First-principles data

zinc metagermanate in R32 (on the lattice of NiGeO3) was studied in DFT (r2SCAN), where its c$_{33}$ equals 393.2 GPa, its c$_{44}$ equals 84.28 GPa, its isotropic Poisson ratio (VRH) equals 0.339, its polycrystalline longitudinal elastic wave velocity v$_{l}$ equals 7.412 km s⁻¹, its transverse wave speed c$_{T}$ in a polycrystalline solid equals 3.656 km s⁻¹ and its θ$_{D}$ from elastic constants equals 577.0 K.

Within DFT (r2SCAN), Sc$_{5}$SeP$_{4}$ in R-3m is found to have a c$_{33}$ of 171.6 GPa, a c$_{44}$ of 78.52 GPa, an isotropic Poisson ratio (VRH) of 0.217, a polycrystalline longitudinal elastic wave velocity v$_{l}$ of 7.161 km s⁻¹, a transverse wave speed c$_{T}$ in a polycrystalline solid of 4.304 km s⁻¹ and a θ$_{D}$ from elastic constants of 530.0 K.

AlTaN$_{2}$O in P4mm (at 10 GPa) was studied in hybrid DFT (HSE06), where its c$_{33}$ equals 97.14 GPa, its c$_{44}$ equals 22.43 GPa, its isotropic Poisson ratio (VRH) equals 0.310, its polycrystalline longitudinal elastic wave velocity v$_{l}$ equals 5.456 km s⁻¹, its transverse wave speed c$_{T}$ in a polycrystalline solid equals 2.861 km s⁻¹ and its θ$_{D}$ from elastic constants equals 408.2 K.

Within DFT (r2SCAN), MgHfN$_{2}$ in P3m1 is found to have a c$_{33}$ of 375.9 GPa, a c$_{44}$ of 35.00 GPa, an isotropic Poisson ratio (VRH) of 0.318, a polycrystalline longitudinal elastic wave velocity v$_{l}$ of 6.073 km s⁻¹, a transverse wave speed c$_{T}$ in a polycrystalline solid of 3.138 km s⁻¹ and a θ$_{D}$ from elastic constants of 451.6 K.

Within DFT (r2SCAN), HgMg$_{2}$S$_{2}$Se in P3m1 is found to have a c$_{33}$ of 92.43 GPa, a c$_{44}$ of 15.26 GPa, an isotropic Poisson ratio (VRH) of 0.357, a polycrystalline longitudinal elastic wave velocity v$_{l}$ of 4.254 km s⁻¹, a transverse wave speed c$_{T}$ in a polycrystalline solid of 2.006 km s⁻¹ and a θ$_{D}$ from elastic constants of 230.3 K.

Within DFT-PBEsol, ZrCoGe$_{2}$ in P4/nmm is found to have a c$_{33}$ of 189.7 GPa, a c$_{44}$ of 105.2 GPa, an isotropic Poisson ratio (VRH) of 0.244, a polycrystalline longitudinal elastic wave velocity v$_{l}$ of 5.708 km s⁻¹, a transverse wave speed c$_{T}$ in a polycrystalline solid of 3.320 km s⁻¹ and a θ$_{D}$ from elastic constants of 438.7 K.

Measurements on CO2 (Pa-3) find a Poisson's ratio of 0.26 (80 K). CO2 in P42/mnm was studied in optB86b-vdW, where its c$_{33}$ equals 14.60 GPa, its c$_{44}$ equals 8.56 GPa and its isotropic Poisson ratio (VRH) equals 0.314.

Within DFT-PBEsol, SrCuSF in P4/nmm is found to have a c$_{33}$ of 106.1 GPa, a c$_{44}$ of 44.05 GPa, an isotropic Poisson ratio (VRH) of 0.286, a polycrystalline longitudinal elastic wave velocity v$_{l}$ of 4.971 km s⁻¹, a transverse wave speed c$_{T}$ in a polycrystalline solid of 2.721 km s⁻¹ and a θ$_{D}$ from elastic constants of 356.9 K.

Within DFT-PBEsol, Mg$_{2}$Pt$_{9}$Au in P4/mmm is found to have a c$_{33}$ of 299.5 GPa, a c$_{44}$ of 89.68 GPa, an isotropic Poisson ratio (VRH) of 0.349, a polycrystalline longitudinal elastic wave velocity v$_{l}$ of 4.232 km s⁻¹, a transverse wave speed c$_{T}$ in a polycrystalline solid of 2.036 km s⁻¹ and a θ$_{D}$ from elastic constants of 275.6 K.

SrRu$_{2}$Sn$_{2}$ in I4/mmm was studied in DFT-PBEsol, where its c$_{33}$ equals 121.8 GPa, its c$_{44}$ equals 26.73 GPa, its isotropic Poisson ratio (VRH) equals 0.339, its polycrystalline longitudinal elastic wave velocity v$_{l}$ equals 4.074 km s⁻¹, its transverse wave speed c$_{T}$ in a polycrystalline solid equals 2.010 km s⁻¹ and its θ$_{D}$ from elastic constants equals 238.4 K.

IrCo$_{4}$Al$_{5}$ in P4/mmm was studied in DFT (r2SCAN), where its c$_{33}$ equals 365.4 GPa, its c$_{44}$ equals 155.5 GPa, its isotropic Poisson ratio (VRH) equals 0.234, its polycrystalline longitudinal elastic wave velocity v$_{l}$ equals 6.976 km s⁻¹, its transverse wave speed c$_{T}$ in a polycrystalline solid equals 4.109 km s⁻¹ and its θ$_{D}$ from elastic constants equals 596.6 K.

Within rev-vdW-DF2, Ca$_{2}$Ag$_{2}$STeF$_{2}$ in P4mm is found to have a c$_{33}$ of 83.29 GPa, a c$_{44}$ of 28.83 GPa, an isotropic Poisson ratio (VRH) of 0.304, a polycrystalline longitudinal elastic wave velocity v$_{l}$ of 4.325 km s⁻¹, a transverse wave speed c$_{T}$ in a polycrystalline solid of 2.294 km s⁻¹ and a θ$_{D}$ from elastic constants of 287.4 K.

Nb$_{3}$Mo$_{3}$SnGe in R3 was studied in DFT (r2SCAN), where its c$_{33}$ equals 331.5 GPa, its c$_{44}$ equals 118.7 GPa, its isotropic Poisson ratio (VRH) equals 0.282, its polycrystalline longitudinal elastic wave velocity v$_{l}$ equals 6.116 km s⁻¹, its transverse wave speed c$_{T}$ in a polycrystalline solid equals 3.372 km s⁻¹ and its θ$_{D}$ from elastic constants equals 437.5 K.

Within DFT-PBEsol, Al$_{2}$SnSe in I-42d is found to have a c$_{33}$ of 74.22 GPa, a c$_{44}$ of 31.16 GPa, an isotropic Poisson ratio (VRH) of 0.295, a polycrystalline longitudinal elastic wave velocity v$_{l}$ of 4.603 km s⁻¹, a transverse wave speed c$_{T}$ in a polycrystalline solid of 2.484 km s⁻¹ and a θ$_{D}$ from elastic constants of 276.3 K.

When SrPdGe3 (I4mm) is measured, the Debye temperature is 268 K (polycrystal, calorimetric, low-temperature heat capacity). Within DFT (r2SCAN), SrPdGe$_{3}$ in I4mm is found to have a c$_{33}$ of 124.1 GPa, a c$_{44}$ of 38.62 GPa, an isotropic Poisson ratio (VRH) of 0.316, a polycrystalline longitudinal elastic wave velocity v$_{l}$ of 4.337 km s⁻¹, a transverse wave speed c$_{T}$ in a polycrystalline solid of 2.248 km s⁻¹ and a θ$_{D}$ from elastic constants of 272.9 K.

Within DFT-PBEsol, NiAl5 in P-3m1 is found to have a c$_{33}$ of 174.2 GPa, a c$_{44}$ of 34.92 GPa, an isotropic Poisson ratio (VRH) of 0.333, a polycrystalline longitudinal elastic wave velocity v$_{l}$ of 6.393 km s⁻¹, a transverse wave speed c$_{T}$ in a polycrystalline solid of 3.200 km s⁻¹ and a θ$_{D}$ from elastic constants of 435.1 K.

Within DFT-PBEsol, ScRhH$_{6}$ in R-3m is found to have a c$_{33}$ of 150.1 GPa, a c$_{44}$ of 32.63 GPa, an isotropic Poisson ratio (VRH) of 0.298, a polycrystalline longitudinal elastic wave velocity v$_{l}$ of 5.799 km s⁻¹, a transverse wave speed c$_{T}$ in a polycrystalline solid of 3.108 km s⁻¹ and a θ$_{D}$ from elastic constants of 539.3 K.

Within DFT-PBEsol, Y$_{4}$Au$_{2}$ZnGa in R-3m is found to have a c$_{33}$ of 124.5 GPa, a c$_{44}$ of 25.24 GPa, an isotropic Poisson ratio (VRH) of 0.342, a polycrystalline longitudinal elastic wave velocity v$_{l}$ of 3.836 km s⁻¹, a transverse wave speed c$_{T}$ in a polycrystalline solid of 1.881 km s⁻¹ and a θ$_{D}$ from elastic constants of 223.2 K.

Within hybrid DFT (HSE06), MoPd$_{7}$ in P-6m2 is found to have a c$_{33}$ of 349.6 GPa, a c$_{44}$ of 42.59 GPa, an isotropic Poisson ratio (VRH) of 0.362, a polycrystalline longitudinal elastic wave velocity v$_{l}$ of 4.901 km s⁻¹, a transverse wave speed c$_{T}$ in a polycrystalline solid of 2.276 km s⁻¹ and a θ$_{D}$ from elastic constants of 310.9 K.

Within r2SCAN+D3(BJ), nickel disulphide in P6$_{3}$mc is found to have a c$_{33}$ of 37.64 GPa, a c$_{44}$ of 12.02 GPa and an isotropic Poisson ratio (VRH) of 0.278.

Within DFT (r2SCAN), Li2V2Se3S in P3m1 is found to have a c$_{33}$ of 123.4 GPa, a c$_{44}$ of 44.06 GPa, an isotropic Poisson ratio (VRH) of 0.211, a polycrystalline longitudinal elastic wave velocity v$_{l}$ of 5.395 km s⁻¹, a transverse wave speed c$_{T}$ in a polycrystalline solid of 3.266 km s⁻¹ and a θ$_{D}$ from elastic constants of 423.0 K.

Within DFT (r2SCAN), Pd4Ag2AlZn in P4/mmm is found to have a c$_{33}$ of 177.4 GPa, a c$_{44}$ of 75.14 GPa, an isotropic Poisson ratio (VRH) of 0.338, a polycrystalline longitudinal elastic wave velocity v$_{l}$ of 4.625 km s⁻¹, a transverse wave speed c$_{T}$ in a polycrystalline solid of 2.288 km s⁻¹ and a θ$_{D}$ from elastic constants of 310.0 K.

Within hybrid DFT (HSE06), V$_{2}$MoSi$_{2}$ in P4/mbm (on the lattice of Ta2MoSi2) is found to have a c$_{33}$ of 170.4 GPa, a c$_{44}$ of 83.51 GPa, an isotropic Poisson ratio (VRH) of 0.211, a polycrystalline longitudinal elastic wave velocity v$_{l}$ of 6.558 km s⁻¹, a transverse wave speed c$_{T}$ in a polycrystalline solid of 3.971 km s⁻¹ and a θ$_{D}$ from elastic constants of 528.5 K.

Within DFT-PBEsol, ordered Si$_{0.5}$Ge$_{0.5}$ in P6$_{3}$mc is found to have a c$_{33}$ of 179.2 GPa, a c$_{44}$ of 48.89 GPa, an isotropic Poisson ratio (VRH) of 0.215, an empirically predicted hardness H$_{V}$ of 8.612 GPa, a polycrystalline longitudinal elastic wave velocity v$_{l}$ of 6.317 km s⁻¹ and a transverse wave speed c$_{T}$ in a polycrystalline solid of 3.805 km s⁻¹.